PBE run on Hf6GaPb (No. 200) finished: volume per atom = 21.5 Å³ per atom
rSCAN run on Pb2SnS2Se (No. 44), +2% uniaxial strain along [100], other dimensions held (remark: doubtful: so small a gap may close between the k-points) finished: theoretical band gap = 0.07 eV
LDA run on ordered YSc0.5In0.5N2 (No. 160), -3% biaxial strain in the (0001) plane finished: theoretical minimum direct band gap = 1.119 eV
GW (G0W0 from PBEsol) run on Na3TlF6 (No. 225) finished: theoretical band gap = 6.87 eV
PBEsol run on MoP (No. 194) finished: minimum optical phonon frequency ω_min at the Γ point (imaginary modes negative) = 178.7 cm⁻¹
r2SCAN run on TiO2 (P42/mnm), on the lattice of SnO2 finished: mean distance to the closest neighbouring atom = 2.051 angstrom, average of the 6 shortest interatomic distances from the Ti site = 2.062 angstrom
PBEsol run on ScBiO3 (No. 8) finished: first-shell ⟨d⟩ at the Bi site = 2.351 angstrom
HSE06@PBE run on KNbSe2 (No. 194), -1% biaxial strain in the (0001) plane finished: theoretical band gap = 1.07 eV
revPBE run on bcc Ta, at 3 GPa finished: volume per atom = 18.2 Å³ per atom [experiment: Ta (Im-3m) at ambient pressure: volume 18.01 Å³/atom (diffraction)]
rev-vdW-DF2 run on tetragonal BiFeO3, +3% biaxial strain in the (001) plane finished: lattice parameter a = 3.826 angstrom, unit cell dimension c = 4.539 angstrom, ρ_calc = 7.817 g/cm^3, mean distance to the closest neighbouring atom = 2.005 angstrom, shortest O–X distance (X in the first shell) = 1.845 angstrom, largest O–ligand distance in the first coordination shell = 1.996 angstrom [experiment: unstrained BiFeO3 (R3c): density 8.31 g/cm³ (polycrystal, pycnometer)]
PBEsol run on Sn3Ge4Se4Te3 (R3m), +1.6% biaxial strain in the (0001) plane finished: strain perpendicular to the (0001) plane = -1.713 %
MACE-MPA-0 (machine-learned potential) run on NbHf2MoC4 (No. 35) finished: K_0 = 276 GPa
HSE06 run on Mg2PCl (No. 187) finished: theoretical minimum direct band gap = 2.041 eV
PBEsol run on ordered FeHg0.5Cd0.5 (No. 225) (remark: not the ground state) finished: average DOS within approximately ±0.2 eV of the Fermi level = 1.910 states/eV per atom, mean Fermi speed = 1.398 10⁵ m/s, highest spin moment of any atom = 2.653 Bohr magnetons
r2SCAN run on ScTaO4 (No. 7), -2% biaxial strain in the (010) plane finished: lattice parameter a = 4.935 angstrom, length of lattice vector b = 5.154 angstrom, unit cell dimension c = 5.075 angstrom, ρ_calc = 7.554 g/cm^3, mean distance to the closest neighbouring atom = 1.997 angstrom, shortest Sc–X distance (X in the first shell) = 2.048 angstrom
LDA run on TiTaCo6 (P4/mmm) finished: E_form = -0.35 eV atom⁻¹